Computed values

1. δ-HfN, (001) facet, 6.7 Å film: PW91 calculated VBM–CBM gap 0.0 eV; vs experiment: bulk HfN (Fm-3m): band gap = 0 eV (a metal, no gap)
2. La3ScO6 (R3): PW91 (remark: doubtful: it includes the strain energy of another functional's geometry) ΔHf -3.5 eV per atom
3. CoNiSi4 (C2/m), (100) facet, 6.2 Å film: DFT (PBEsol) surface energy γ 1.5 J/m^2
4. RhCuAl4 (I422), (100) facet, 5.9 Å film: PET-MAD-S 1.6 (machine-learned potential) surface energy γ 1.7 J/m^2
5. MgInAlO4 (R3m): DFT-LDA calculated largest Eg near the Fermi energy 2.611 eV, calculated ε(lowest unoccupied) − ε(highest occupied) 2.611 eV
6. PtInGa (F-43m): DFT (PBE) D(E) averaged from about 0.2 eV below to about 0.2 eV above EF 0.418 states/eV per atom, average Fermi velocity 9.977 10⁵ m/s, Hill shear modulus 21.41 GPa, Young's modulus E in the Hill approximation 59.76 GPa, C11 122.3 GPa, C12 81.67 GPa
7. rock-salt ZrC, (001) facet, 9.4 Å film: PET-OMAD-S (machine-learned potential) surface energy γ 1.8 J/m^2; vs experiment: ZrC (Fm-3m): mean surface energy = 0.9 J/m²
8. PbZrS2F2 (P4mm), two-dimensional crystal, 1 layer: r2SCAN meta-GGA calculated minimum direct band gap 2.352 eV